First-principles data

Cs₄In₂BiSb₃ (space group No. 63) / r²SCAN+rVV10 / ΔHf: -0.53 eV/atom
MnAl3Sb3Se (space group R3m), wavelength: 248 / HSE06 with independent particles, at long wavelengths / static refractive index (HSE06, independent-particle approximation): 2.88 / static-limit birefringence Δn(0) at the HSE06 independent-particle level: 0.037
PtSiS (space group No. 61) / r²SCAN+rVV10 / mean atomic volume: 16.5 Å3/atom
Sr6GeN2Se (space group Pmn21), temperature: 300 / Boltzmann equation in r²SCAN / κl,avg (300 K, phonon BTE, r2SCAN): 1.40 W/(m·K) / lowest directional κL at 300 K (r2SCAN, phonon BTE): 1.31 W/(m·K) / highest-to-lowest directional ratio of lattice thermal conductivity κl at 300 K obtained by solving the BTE with r2SCAN force constants: 1.16 / mean fractional phonon linewidth at T = 300 K from r²SCAN Boltzmann transport calculations: 3.91 % / coherence fraction κC/(κP + κC) at 300 K from r2SCAN BTE calculations: 23.50 %
AlSnF₅(001) surface (space group No. 4) / r2SCAN meta-GGA / specific surface energy: 0.20 J m-2
La₁₆As₂O₁₆Te₃Se₂ (space group No. 71) / Meep, on r²SCAN+rVV10 with the gap of HSE06 / wire-grid polarisation extinction ratio for 193 nm light: 53.3 dB / 193 nm transmittance as a wire-grid polarizer: 28 %
SrHgO₂ (space group No. 166) / r²SCAN+rVV10 / mean atomic volume: 19.9 Å3/atom [lab value: SrHgO2 (P3221): volume = 20.14 Å³/atom (diffraction)]
Na₈Cu₄Ti₃SnO₁₆ (space group No. 2) / HSE06, on the structure from r²SCAN+U / electronic contribution to the dielectric constant: 3.91